DFT (PBE) run on cubic ScIr2 [Fd-3m], at the lattice parameters of ScNi2 finished: N(E) within ~0.2 eV of EF = 0.524 states/eV per atom
DFT (PBEsol) run on hexagonal magnesium diboride finished: N(E) within ~0.2 eV of EF = 0.232 states/eV per atom, ⟨vF⟩ = 8.436 10⁵ m/s, Voigt–Reuss–Hill shear modulus = 129.2 GPa, modulus of elasticity (Hill average) = 302.5 GPa, second-order elastic constant C11 = 446.2 GPa, second-order elastic constant C12 = 58.45 GPa [experiment: shear modulus 115.6 GPa (polycrystal, 295 K, resonant ultrasound spectroscopy), Young's modulus 385 GPa (single crystal, 60 mN load, inclusion grains in sintered sample, nanoindentation)]
DFT (PBEsol) run on tetragonal LiZn4PBi2 [P4/mmm] (remark: doubtful) finished: N(E) within ~0.2 eV of EF = 0.147 states/eV per atom
DFT (PBEsol) run on tetragonal Ag2PdGeO4 [I-4m2] finished: N(E) within ~0.2 eV of EF = 0.349 states/eV per atom
DFT (r2SCAN) run on tetragonal bismuth nickel oxide [P4mm], 6 GPa finished: N(E) within ~0.2 eV of EF = 0.274 states/eV per atom
DFT (PBEsol) run on tetragonal FeCo7 [P4/mmm] (remark: doubtful) finished: N(E) within ~0.2 eV of EF = 1.109 states/eV per atom
DFT (LDA) run on monoclinic Fe3Co2Pd5 [C2/m] finished: N(E) within ~0.2 eV of EF = 1.002 states/eV per atom, spin polarization P close to the Fermi level = -71.67 %, maximum atom-resolved spin moment = 2.952 μ_B
DFT (PBEsol) run on tetragonal lanthanum aluminum germanide [I4_1md], uniaxial strain ε = +0.75% along [110] finished: N(E) within ~0.2 eV of EF = 0.233 states/eV per atom
DFT (PBEsol) run on cubic Ru2Cu [Fm-3m] finished: N(E) within ~0.2 eV of EF = 1.463 states/eV per atom, ⟨vF⟩ = 3.571 10⁵ m/s
RPBE run on MnP-type PdSn, +1% equibiaxial strain in (010) finished: N(E) within ~0.2 eV of EF = 0.277 states/eV per atom, elastic strain energy = 0.617 meV/atom, average in-plane stress (tensile positive) = 0.336 GPa
DFT (PBEsol) run on tetragonal CsGaRe2O6 [P4/mmm] finished: N(E) within ~0.2 eV of EF = 0.567 states/eV per atom
DFT (PBE) run on HfTiMoS6, 2D form, at the lattice parameters of HfSnMoS6 finished: N(E) within ~0.2 eV of EF = 0.488 states/eV per atom, spin polarization P close to the Fermi level = 99.76 %, maximum atom-resolved spin moment = 1.497 μ_B
DFT (LDA) run on tetragonal CoAgAl2 [P4/mmm], -1.2% equibiaxial strain in (001) finished: N(E) within ~0.2 eV of EF = 0.554 states/eV per atom, ⟨vF⟩ = 4.308 10⁵ m/s, maximum atom-resolved spin moment = 0.000 μ_B, elastic strain energy = 1.464 meV/atom, average in-plane stress (tensile positive) = -1.527 GPa
r2SCAN+rVV10 run on trigonal PbGe2C [P3m1] finished: N(E) within ~0.2 eV of EF = 0.398 states/eV per atom, ⟨vF⟩ = 6.269 10⁵ m/s
DFT (PBEsol) run on hcp copper, -1.2% equibiaxial strain in (11-20) finished: N(E) within ~0.2 eV of EF = 0.319 states/eV per atom, ⟨vF⟩ = 9.669 10⁵ m/s, elastic strain energy = 2.991 meV/atom, average in-plane stress (tensile positive) = -3.166 GPa
DFT (PBEsol) run on tetragonal TiNbN2 [P4/mmm], (110) plane strained biaxially by +2.4%, remaining dimensions unchanged finished: N(E) within ~0.2 eV of EF = 0.499 states/eV per atom, elastic strain energy = 26.34 meV/atom, average in-plane stress (tensile positive) = 17.30 GPa
LAK run on Sr2Ti2As2OF2 [I4/mmm] finished: N(E) within ~0.2 eV of EF = 0.387 states/eV per atom
DFT (PBE) run on TiNi3 [Pm-3m], on the lattice of FeNi3 (remark: doubtful) finished: N(E) within ~0.2 eV of EF = 0.214 states/eV per atom
DFT (PBEsol) run on orthorhombic Ru3Ir [Pmm2] finished: N(E) within ~0.2 eV of EF = 0.792 states/eV per atom, ⟨vF⟩ = 5.922 10⁵ m/s
revTPSS run on monoclinic Al3Cu5 [P2/m], at the lattice parameters of Ni3Cu5 finished: N(E) within ~0.2 eV of EF = 0.211 states/eV per atom
DFT (PBE) run on rhombohedral CdHgS2 [R-3m] finished: N(E) within ~0.2 eV of EF = 0.262 states/eV per atom, ⟨vF⟩ = 4.125 10⁵ m/s
DFT (PBE) run on SiGe2C [P-4m2], +1.5% uniaxial strain along [100], other dimensions held finished: N(E) within ~0.2 eV of EF = 0.055 states/eV per atom, elastic strain energy = 2.213 meV/atom, uniaxial tensile stress (negative in compression) = 2.766 GPa
DFT (PBE) run on tetragonal Ba2BiNbO6 [P4/mmm], at the lattice parameters of Sr2BiNbO6 finished: N(E) within ~0.2 eV of EF = 0.126 states/eV per atom
DFT (r2SCAN) run on NaMoO2 [R-3m], +1.5% biaxial strain in the (11-20) plane finished: N(E) within ~0.2 eV of EF = 0.261 states/eV per atom, ⟨vF⟩ = 6.413 10⁵ m/s
DFT (PBE) run on RuSi2 [Fm-3m], on the lattice of CoSi2 finished: N(E) within ~0.2 eV of EF = 0.597 states/eV per atom, ⟨vF⟩ = 6.549 10⁵ m/s
DFT (PBE) run on MnP-type palladium monosilicide finished: N(E) within ~0.2 eV of EF = 0.256 states/eV per atom
DFT (LDA) run on Ru3HgC [Pm-3m], on the lattice of Fe3HgC finished: N(E) within ~0.2 eV of EF = 0.941 states/eV per atom
DFT (r2SCAN) run on niobium(IV) selenide, 2D form, +1.5% in-plane biaxial strain finished: N(E) within ~0.2 eV of EF = 0.941 states/eV per atom, elastic strain energy = 5.312 meV/atom, avg. in-plane σ2D (tension > 0) = 1.838 N/m
DFT (PBE) run on TaWS2Se2, 2D form, -1.6% in-plane uniaxial strain perpendicular to the shortest lattice vector finished: N(E) within ~0.2 eV of EF = 0.449 states/eV per atom, elastic strain energy = 3.072 meV/atom, uniaxial stress as force per unit width (positive for tension) = -1.838 N/m
revPBE+D3(BJ) run on hcp lanthanum metal [P6_3/mmc], -0.8% equibiaxial strain in (0001) finished: N(E) within ~0.2 eV of EF = 1.760 states/eV per atom, ⟨vF⟩ = 3.944 10⁵ m/s, elastic strain energy = 0.640 meV/atom, average in-plane stress (tensile positive) = -0.447 GPa
DFT (LDA) run on cubic Fe7W [Im-3m], +2.25% shear, axes [110] and [001] finished: N(E) within ~0.2 eV of EF = 0.651 states/eV per atom, spin polarization P close to the Fermi level = 3.27 %, maximum atom-resolved spin moment = 2.307 μ_B, elastic strain energy = 2.716 meV/atom, τ_shear = 3.451 GPa
DFT (LDA) run on trigonal CrMoN2 [P-3m1], (10-10) plane strained biaxially by +1%, remaining dimensions unchanged (remark: doubtful) finished: N(E) within ~0.2 eV of EF = 0.701 states/eV per atom, ⟨vF⟩ = 4.249 10⁵ m/s